{"formula": "SrScInBr6", "sg": "#163", "xc": "r²SCAN+rVV10", "electron effective mass [m_0]": 2.60}
{"formula": "AcIn(PO4)2", "sg": "#147", "xc": "r²SCAN", "principal EFG component Vzz at the In site [×10²¹ V/m²]": -7.08, "asymmetry parameter η of the In EFG tensor": 0.00, "In NQCC (absolute value) [MHz]": 132, "In NQR frequency ν_NQR (highest line) [MHz]": 22.0, "principal EFG component Vzz at the Ac site [×10²¹ V/m²]": -16.0, "asymmetry parameter η of the Ac EFG tensor": 0.00}
{"formula": "LiSiF5", "sg": "#15", "xc": "r²SCAN", "average Bader volume of Li [Å^3]": 3.1, "average Bader volume of Si [Å^3]": 2.3, "average Bader volume of F [Å^3]": 15.0}
{"formula": "Cs2AuF", "sg": "#62", "xc": "r²SCAN+rVV10", "average Bader volume of Cs [Å^3]": 36.2, "average Bader volume of Au [Å^3]": 48.1, "average Bader volume of F [Å^3]": 16.3}
{"formula": "SrMoF7", "sg": "P21", "xc": "r²SCAN+U", "electron mass parallel to the b-axis [m_0]": 32, "me*[100] [m_0]": 41}
{"formula": "TaRh6Pt2", "sg": "#12", "xc": "r²SCAN", "elastic stiffness constant C11 [GPa]": 443, "elastic stiffness constant C12 [GPa]": 219, "elastic stiffness constant C13 [GPa]": 160, "elastic stiffness constant C22 [GPa]": 409, "elastic stiffness constant C23 [GPa]": 210, "elastic stiffness constant C33 [GPa]": 471}
{"formula": "LiTlPuCl5", "sg": "#15", "xc": "r²SCAN+rVV10", "unsigned on-site spin magnetic moment (Pu, w/ SOC) [Bohr magnetons]": 4.55, "total spin magnetization with SOC [μB per formula unit]": 4.86}
{"formula": "Rb5SbO4F2", "sg": "#38", "xc": "r²SCAN", "mh* along a [m_0]": 1.8}
{"formula": "CrPt8Cu2", "sg": "#12", "xc": "r²SCAN", "plasma frequency [eV]": 2.57, "rms band velocity at the Fermi level [×10⁵ m/s]": 2.08, "electrical resistivity times electron MFP [×10⁻¹⁶ Ω m²]": 18.0, "minimum unscreened plasma frequency [eV]": 2.46, "maximum plasma frequency [eV]": 2.67, "electrical resistivity times electron mean free path (ρ·λ) for transport along the best axis [×10⁻¹⁶ Ω m²]": 16.2}
{"formula": "C18H22NiO14", "sg": "P-1", "xc": "r²SCAN+rVV10 shifted to the HSE06 gap", "zero-frequency electronic refractive index": 1.73, "high-frequency dielectric constant": 2.99, "real part of the complex refractive index at 589 nm": 1.77, "Δn (long-wavelength limit)": 0.363, "birefringence Δn at 589 nm": 0.411, "Abbe number (νd)": 22}
{"formula": "Rb2O2H2SeCl4", "sg": "#36", "measured": "volume 21.79 Å³/atom (296 K, diffraction)", "xc": "r²SCAN", "average volume per atom [A^3/atom]": 21.9}
{"formula": "LiCaBi", "sg": "#62", "xc": "r²SCAN+rVV10", "electron effective mass [m_0]": 0.51}